RPA@r2SCAN run on SrBrCl (space group F-43m) finished: SrCl2–SrBr2 mixing energy (Fm-3m endmembers as reference) = 14.22 meV per atom
SevenNet-0 (machine-learned potential) run on Ru2CoPtNi2Al6 (space group I4mm) finished: polycrystalline shear wave velocity = 2.288 km s⁻¹, Debye temperature from elastic wave velocities = 327.9 K
r2SCAN run on Zn6S3Te2Se (space group C2) finished: mass per unit volume = 4.970 g/cm3, mean nearest-neighbor separation = 2.417 Å, a = 12.68 Å, unit cell dimension b = 5.683 Å, unit-cell edge length c = 8.033 Å, lattice angle β of the conventional cell = 108.2 °
BEEF-vdW run on ScAu4 (space group I4/m) finished: formation enthalpy = -0.51 eV atom⁻¹; vs lab value: formation enthalpy = -286.5 kJ/mol (high-temperature direct synthesis calorimetry)
LC-ωPBE run on InGaAl4P2As4 (space group Cm), biaxially strained by +3% in the (100) plane, cell otherwise fixed finished: calculated lowest direct bandgap = 6.492 eV
rSCAN run on V4NiZn (space group P4/mmm) finished: average DOS within approximately ±0.2 eV of the Fermi level = 0.929 states/eV per atom
PBEsol run on Ag5Cu4 (space group I4/mmm) (remark: without LO-TO splitting) finished: maximum zone-center phonon frequency (no LO-TO splitting) = 194 cm^-1
HSE12 run on AgCuAl (space group P-3m1), lattice fixed to that of PtCuAl finished: average DOS within approximately ±0.2 eV of the Fermi level = 0.152 states/eV per atom
GFN1-xTB (tight binding) run on Pd7Tl (space group I4/mmm) finished: elastic tensor component C44 = 30.02 GPa, Voigt-Reuss-Hill Poisson ratio ν_VRH = 0.412, isotropic aggregate V_P = 3.528 km s⁻¹, polycrystalline shear wave velocity = 1.367 km s⁻¹, Debye temperature from elastic wave velocities = 180.9 K
LDA run on Sn7Ge3PbSi (space group P3m1) finished: atomic volume = 30.5 Å³/atom
LDA run on PbMg4SeTe4 (space group I4/mmm), pressurized to 4 GPa finished: calculated band gap = 0.33 eV
PBEsol on HSE06 bands + spin-orbit coupling run on RbNaMg2As2 (space group P4mm) finished: direction-averaged μ_e at 300 K = 295.7 cm2/V·s, electron mobility (⊥ c, 300 K) = 331.2 cm2/V·s, c-axis electron mobility at 300 K = 224.6 cm2/V·s, isotropically averaged hole mobility (T = 300 K) = 17.24 cm2/V·s, μ_h (⊥ c, 300 K) = 24.53 cm2/V·s, c-axis μ_p at 300 K = 2.653 cm2/V·s